Formula  Space group  System  Functional  Remark  Result  expt.
triclinic Cd2SnPbPAs3  P1  (001) in-plane biaxial strain of +3%  SCAN+rVV10  -  energy relative to the unstrained cell 9.607 meV/atom; mean in-plane stress, positive in tension 1.799 GPa  -
tetragonal CaMoMnP2  I-4m2  -  MS-PBEl  doubtful: it includes the strain energy of another functional's geometry  formation energy -0.63 eV/atom  -
orthorhombic ordered Hg0.8Zn0.2Se0.8Te0.2  Imm2  (001) in-plane biaxial strain of -1%  GAM  -  volume 32.2 Å³/atom  -
Zr3NiO  Cmcm  -2% biaxial strain in the (001) plane  r²SCAN  -  density of states within about 0.2 eV of the Fermi level 0.623 states/eV per atom; energy relative to the unstrained cell 13.45 meV/atom; mean in-plane stress, positive in tension -6.761 GPa  -
α-WB  -  at 10 GPa  revTPSS  -  density of states within about 0.2 eV of the Fermi level 0.291 states/eV per atom  -
InAl3B2N6  P3m1  at 10 GPa  optB88-vdW  -  electron effective mass 0.84 m_e  -
rhombohedral Li2PbF6  R3  -  PET-MAD-S 1.6 (machine-learned potential)  -  volume 12.4 Å³/atom  -
trigonal Ga3Al5N7As  P3m1  -  PET-OMat-S (machine-learned potential)  -  elastic constant C11 279.6 GPa; elastic constant C12 97.24 GPa; elastic constant C13 38.53 GPa; elastic constant C33 180.4 GPa; elastic constant C44 -40.94 GPa  -
rhombohedral MgInAsSe  R3m  -  SevenNet-0 (machine-learned potential)  -  elastic constant C44 15.42 GPa; Poisson's ratio (Hill average) 0.311; longitudinal speed of sound in a polycrystal 3.896 km/s; transverse speed of sound in a polycrystal 2.040 km/s; elastic Debye temperature 222.6 K  -
hexagonal V2GaB  P6_3/mmc  -  AM05  -  calculated band gap 0.00 eV  -
tetragonal BaZnSb2  P4/nmm  -  GGA-PBEsol  -  lowest optical phonon at the zone centre (negative if imaginary) -131.2 cm⁻¹  -
monoclinic ordered Ge2.5Si2.5C  Cm  -  r²SCAN  -  density of states within about 0.4 eV of the Fermi level 0.109 states/eV per atom  -
BAlN2  Pca21  -  GGA-PBEsol  -  calculated band gap 4.32 eV  -
MgCdZnHgTe4  Pmm2  -2% uniaxial strain along [010]  r²SCAN  -  hole mass (harmonic mean over directions) 0.242 m_e; energy relative to the unstrained cell 1.964 meV/atom; uniaxial stress, positive in tension -0.942 GPa  -
4H-Ge  P63/mmc  +2% uniaxial strain along [0001]  HSE  -  calculated band gap 0.37 eV  -
Cr3GaHfSe8  R3m  spins 120° order  LDA  -  magnetic moment 0.00 μB/atom  -
GeTe2  Pa-3  on the lattice of PbTe2  MN12-SX  -  calculated band gap 1.06 eV  GeTe2 (phase not stated): optical gap 0.81 eV (film, annealed at 120 °C, partly crystallised, Tauc plot)
BaIr2In9  P6/mmm  -  vdW-DF-cx  -  calculated band gap 0.00 eV  -
cubic Ba2PtNiS6  Fm-3m  at 1 GPa  LAK  -  density of states within about 0.2 eV of the Fermi level 1.034 states/eV per atom  -
rhombohedral Na3LuCl6  R-3  -  DD-RSH-CAM  -  calculated band gap 8.88 eV  -
monoclinic NaMnO2  P2/c  uniaxially strained by +1.5% along [001], zero transverse strain  r²SCAN  -  largest spin moment on one atom 3.626 μB  unstrained NaMnO2 (C2/m): ordered moment 2.92 μB (for Mn, neutron powder diffraction)
rhombohedral ZnCN2  R-3m  uniaxial strain ε = -1% along [1-100]  r2SCAN+rVV10  -  energy relative to the unstrained cell 0.471 meV/atom; uniaxial stress, positive in tension -1.292 GPa  -
cubic La6GdSe8  Fm-3m  -  PBEsol+SOC  -  density of states within about 0.4 eV of the Fermi level 0.751 states/eV per atom; largest spin moment on one atom 6.632 μB; largest orbital moment on one atom, in size 0.311 μB  -
BaSrLiRuO6  F-43m  -  OFR2  -  volume 12.2 Å³/atom  -